First-principles data

WReO₆ [P4/mmm], +2% uniaxial strain parallel to [001] by DFT-PBEsol => density of states within about 0.2 eV of the Fermi level 0.172 states/eV per atom, energy relative to the unstrained cell 9.712 meV/atom, uniaxial stress, positive in tension 11.63 GPa
WMo [Cmmm], -2% (001) biaxial strain by DFT-PBEsol (remark: doubtful: the k-mesh, or the interpolation on it, may be too coarse) => density of states within about 0.2 eV of the Fermi level 0.558 states/eV per atom
Sn₇C [P-43m], -4.5% biaxial strain parallel to (001), zero out-of-plane strain by PET-OMat-S (machine-learned potential) (remark: without LO-TO splitting) => highest zone-center phonon 461 cm-1
SiGe [Pmm2], +1.6% (001) biaxial strain by PET-OMat-S (machine-learned potential) (remark: without LO-TO splitting) => highest zone-center phonon 448 cm-1 [expt.: Si0.5Ge0.5 (diamond-type random alloy, Fd-3m): highest zone-centre phonon = 490 cm⁻¹ (film, 300 K, Raman scattering)]
CdHgSSe [R3m], uniaxial strain ∥ [0001]: +2.4%, transverse dimensions constant by DFT (LDA) => lowest optical phonon at the zone centre (negative if imaginary) 30.84 cm⁻¹
LaLi₂AlO₄ [C2/m], pressurized to 10 GPa by PET-OMat-S (machine-learned potential) => volume 11.3 Å³/atom
CuAsSe₂ [P-4m2] by DFT-PBEsol => volume 22.3 Å³/atom
SrBiSbO₆ [P312], pressurized to 20 GPa by HSEsol => calculated smallest direct gap 3.776 eV
Ba₂SnTiO₆ [P4/mmm], -0.8% (001) biaxial strain by rigid-ion Morse (force field) => energy relative to the unstrained cell 1.440 meV/atom, mean in-plane stress, positive in tension -2.183 GPa
ScRh6C2Se2 [Pm], +3% biaxial strain in the (010) plane by DFT-PBEsol => density of states within about 0.4 eV of the Fermi level 0.614 states/eV per atom, mean in-plane stress, positive in tension 4.532 GPa
alpha-tungsten diphosphide by DFT (r2SCAN) => formation energy -0.38 eV/atom
Al₈N₅P₃ [P3m1] by PET-OMat-S (machine-learned potential) (remark: without LO-TO splitting) => highest zone-center phonon 774 cm-1